First-principles data

bismuth telluroiodide (space group P3m1) | GGA-PBEsol (remark: without LO-TO splitting) | highest-frequency Γ mode without LO–TO splitting 150 cm^-1 [expt.: highest zone-centre phonon = 150 cm⁻¹ (trigonal layered ambient-pressure phase, single crystal, polarised Raman spectroscopy)]
BaGa2Si2O8 (space group C2/c) | RPBE | calculated E_gap 4.03 eV
Ba2SmInTe5 (space group Cmc2_1) | vdW-DF-cx | cell volume per atom 35.5 Å³ per atom [expt.: volume = 35.76 Å³/atom (153 K, diffraction)]
CsCl-type LuPd (space group Pm-3m) | GGA-PBE | E_form -0.91 eV atom⁻¹
rock-salt zirconium carbide | DFT-LDA | incompressibility 248 GPa [expt.: bulk modulus = 223 GPa (cubic, polycrystal, 293 K)]
cesium silver antimony chloride double perovskite (space group Fm-3m) | GGA-PBE | E_form -1.33 eV atom⁻¹
Re2Al (space group I4/mmm) | HSEsol | cell volume per atom 13.9 Å³ per atom
Na3As-type sodium antimonide, at the r2SCAN+rVV10 geometry | PBE0 | calculated E_gap 1.60 eV [expt.: band gap = 1.1 eV (α)]
orthorhombic silver chromate | HSE06 hybrid DFT | cell volume per atom 14.5 Å³ per atom [expt.: volume = 13.99 Å³/atom (diffraction)]
rock-salt yttrium monosulfide | revPBE+D3 | lattice parameter a 5.441 angstrom [expt.: a = 5.5 Å (NaCl structure)]
KTP-type thallium titanyl phosphate, at the r2SCAN+D4 geometry | r2SCAN meta-GGA (remark: of the electrons alone, at long wavelengths) | index of refraction 2.05 | optical birefringence 0.0743
A-lanthanum oxide | MS2 | cell volume per atom 16.1 Å³ per atom [expt.: La2O3 (Ia-3): volume = 18.62 Å³/atom (diffraction)]